DFT results

[r²SCAN0] TlMg15ScSi7O32 (Cm): heat of formation = -3.0 eV atom⁻¹
[r2SCAN meta-GGA] alpha-trizinc diphosphide (P4_2/nmc): heat of formation = -0.3 eV atom⁻¹; vs lab value: formation enthalpy -160 kJ/mol (298 K, thermochemical tables)